Computed values

hexagonal YLa₂ in P6₃/mmc, #194 / anisotropic Eliashberg theory in PBEsol / Tc obtained by solving the anisotropic Eliashberg equations 9.7 K
Be3Ti4N6 in R3m / anisotropic Eliashberg theory in PBEsol / Tc obtained by solving the anisotropic Eliashberg equations 2.5 K
cubic NiTc₃Sc₄ in Im3̄m, #229 / anisotropic Eliashberg theory in PBEsol / Tc obtained by solving the anisotropic Eliashberg equations 10.1 K
tetragonal Ga₅Rh in I4/mcm, #140 / anisotropic Eliashberg theory in PBEsol / Tc obtained by solving the anisotropic Eliashberg equations 3.3 K
tetragonal Sn₄Pa in I4/m, #87 / anisotropic Eliashberg theory in PBEsol / Tc obtained by solving the anisotropic Eliashberg equations 0.0 K
MgAl4Ti5N10 in P3m1 / anisotropic Eliashberg theory in PBEsol / Tc obtained by solving the anisotropic Eliashberg equations 15.4 K
monoclinic Sc₆O₅ in C2/m, #12 / anisotropic Eliashberg theory in PBEsol / Tc obtained by solving the anisotropic Eliashberg equations 2.3 K
tetragonal TaTi₂HfN₄ in I4/mmm, #139 / anisotropic Eliashberg theory in PBEsol / Tc obtained by solving the anisotropic Eliashberg equations 18.8 K
TiNb4 in I4/m / anisotropic Eliashberg theory in PBEsol / Tc obtained by solving the anisotropic Eliashberg equations 18.4 K
ZrNb2C3 in Immm / anisotropic Eliashberg theory in PBEsol / Tc obtained by solving the anisotropic Eliashberg equations 6.1 K
Ti2Nb3B2 in Pmmn / anisotropic Eliashberg theory in PBEsol / Tc obtained by solving the anisotropic Eliashberg equations 7.1 K
orthorhombic rhodium germanide (RhGe) in Pnma, #62 / anisotropic Eliashberg theory in PBEsol / Tc obtained by solving the anisotropic Eliashberg equations 2.4 K; vs experiment: superconducting temperature = 0.96 K
Ti5ON4 in I4/m / anisotropic Eliashberg theory in PBEsol / Tc obtained by solving the anisotropic Eliashberg equations 7.5 K
Hf5Si3 in I4/mcm / anisotropic Eliashberg theory in PBEsol / Tc obtained by solving the anisotropic Eliashberg equations 2.2 K
orthorhombic yttrium tritelluride (YTe₃) in Cmcm, #63 / anisotropic Eliashberg theory in PBEsol / Tc obtained by solving the anisotropic Eliashberg equations 0.2 K
ScNb4C4H in I4/m / anisotropic Eliashberg theory in PBEsol / Tc obtained by solving the anisotropic Eliashberg equations 8.3 K